Task: estimate the PET-OMat-S (machine-learned potential) result for CoPt4Zn (P4/mmm).
Answer: E_f -0.25 eV per atom

Task: estimate the GGA-PBEsol result for ScZrAl (I4mm).
Answer: DOS near EF (about ±0.4 eV) 0.853 states/eV per atom

Q: What does GGA-PBEsol give for NaLiInGaS4 (I-4)?
A: The density is 3.078 g/cm3, the mean distance to the closest neighbouring atom is 2.385 Å, the unit cell dimension a is 5.938 Å, the mean bond length at the Li site for 4-fold coordination is 2.514 Å and the mean bond length at the Na site for 4-fold coordination is 2.670 Å.

Q: What does DFT-LDA give for a thin (110)-oriented layer of RbScO2 (about 10 Å thick (on the ordered crystal's own axes), with Cs for the outermost Rb)?
A: The EA is 1.72 eV.

Task: estimate the r²SCAN result for a neutral Pd vacancy (8-fold site) in Ti3Pd4 (R-3) (28-atom cell).
Answer: DOS near EF (about ±0.4 eV) 0.958 states/eV per atom

Task: estimate the DFT-LDA result for the (100) facet of FePdP (P4/nmm) (9.0 Å film).
Answer: calculated energy band gap 0.00 eV

Q: What does PET-OMat-S (machine-learned potential) give for Ba6Ni2S3O5 (C2)?
A: The bulk elastic modulus is 45 GPa.

Q: What does GGA-PBEsol give for a neutral Nb vacancy (site 1 of 8) in Nb4AsP3 (Cm) (32-atom cell, from the pure elements)?
A: The formation energy E_f is 4.44 eV.

Q: What does HSE12s give for the (100) facet of Tl2PdHgCl6 (C2/m) (10.3 Å film)?
A: The calculated Eg (direct) is 3.304 eV.

Q: What does HISS give for the (10-10) facet of Hf6PtSe2 (P-62m) (12.8 Å film) (remark: doubtful: it includes the strain energy of another functional's geometry)?
A: The surface energy is 1.21 J m-2.

Task: estimate the r²SCAN result for RbAlS2 (C2).
Answer: unit cell dimension a 12.40 Å, lattice parameter b 7.212 Å, c lattice constant 5.833 Å and β (conventional cell) 98.00 deg

Q: What does DFT-LDA give for a Sn-on-Ti substitution (site 2 of 2) in Ti4MnSe8 (R-3m) (1 in 16)?
A: The maximum atom-resolved spin moment is 4.489 Bohr magnetons.

Task: estimate the PET-MAD-S 1.6 (machine-learned potential) result for Pb3GeSi14C2 (Pm).
Answer: bulk elastic modulus 77 GPa

Task: estimate the MVS result for a Zn-on-Nb substitution in 1T-NbS2 (25% Zn).
Answer: DOS near EF (about ±0.4 eV) 0.329 states/eV per atom

Q: What does HISS give for an Al-on-Ni substitution in MgNi2P2 (I4/mmm) (1 in 10)?
A: The DOS near EF (about ±0.4 eV) is 0.198 states/eV per atom.

Task: estimate the r²SCAN result for a neutral Si-on-Al antisite in LaAl2Si2 (I4/mmm) (45-atom cell, from the pure elements).
Answer: formation energy E_f 1.15 eV

Q: What does r²SCAN+rVV10 give for Sn3WSe8 (P-3m1)?
A: The density is 6.383 g/cm3, the mean distance to the closest neighbouring atom is 2.620 Å, the unit cell dimension a is 7.649 Å, the c lattice constant is 6.015 Å, the mean bond length at the Sn site for 6-fold coordination is 2.733 Å and the mean bond length at the W site for 6-fold coordination is 2.545 Å.

Q: What does r²SCAN give for the (001) facet of MnNiGe (Pnma) (14.0 Å film)?
A: The net magnetic moment μ is 1.19 μ_B/atom.

Task: estimate the GGA-PBEsol result for Al4InGaN2As4 (Cm).
Answer: volume per atom 19.0 A^3/atom

Task: estimate the MACE-MPA-0 (machine-learned potential) result for MnFeTi3O8 (Cm) (remark: not the ground state).
Answer: bulk elastic modulus 134 GPa

Q: What does r²SCAN+SOC give for the (110) facet of Mg3Au4Zn (P4/mmm) (6.9 Å film)?
A: The DOS near EF (about ±0.2 eV) is 0.298 states/eV per atom.

Task: estimate the r²SCAN+SOC result for the (11-20) facet of Ta2NbWC4 (R3m) (7.8 Å film).
Answer: WF 4.11 eV

Task: estimate the HISS result for the (11-20) facet of SrPdSb (P6_3/mmc) (4.5 Å film) (remark: doubtful: it includes the strain energy of another functional's geometry).
Answer: surface energy 0.87 J m-2

Q: What does HSE give for a B-on-Si substitution in CaZrSi2O7 (C2) (1 in 6)?
A: The unit cell dimension a is 6.782 Å, the lattice parameter b is 8.674 Å, the c lattice constant is 4.652 Å, the ⟨dNN⟩ (dopant site, 4-fold coordination) is 1.484 Å and the ΔV/V (per-atom volumes) is -1.745 %.

Q: What does r²SCAN give for Ti2Ni12AlGa (I4/mmm)?
A: The DOS near EF (about ±0.4 eV) is 0.740 states/eV per atom and the TiNi6Ga–TiNi6Al mixing energy (P4/mmm endmembers as reference) is 0.813 meV atom⁻¹.

Q: What does HSE give for a Ti-on-Zr substitution in MgZrPtAg (F-43m) (1 in 8)?
A: The DOS near EF (about ±0.4 eV) is 0.531 states/eV per atom.

Measurements on AgGaTe2 (I-42d) find a volume of 29.51 Å³/atom (diffraction).
Q: What does PET-MAD-S 1.6 (machine-learned potential) give for AgGaTe2 (P-4m2)?
A: The volume per atom is 30.8 A^3/atom.

Q: What does GGA-PBEsol give for a N-on-O substitution (3-fold site) in V2O5 (C2/m) (1 in 20)?
A: The cell spin magnetic moment is 1 Bohr magnetons and the maximum atom-resolved spin moment is 0.595 Bohr magnetons.

Q: What does optB88-vdW give for Sc6ZnIn (P4/mmm)?
A: The DOS near EF (about ±0.4 eV) is 1.404 states/eV per atom.

Experiment gives Li2ZnSiS4 (orthorhombic) a band gap of 3.9 eV.
Task: estimate the HISS result for Li2ZnSiS4 (I-4).
Answer: calculated energy band gap 4.90 eV

Q: What does SCAN+rVV10 give for a neutral vanadium vacancy (site 3 of 3) in HfV3Al2C2 (P3m1) (32-atom cell, from the pure elements) (remark: doubtful: it includes the strain energy of another functional's geometry)?
A: The formation energy E_f is 3.89 eV.

Q: What does r²SCAN give for a neutral Sb vacancy (site 2 of 3) in InGa3AsSb3 (Pmm2) (32-atom cell, from the pure elements)?
A: The formation energy E_f is 2.27 eV.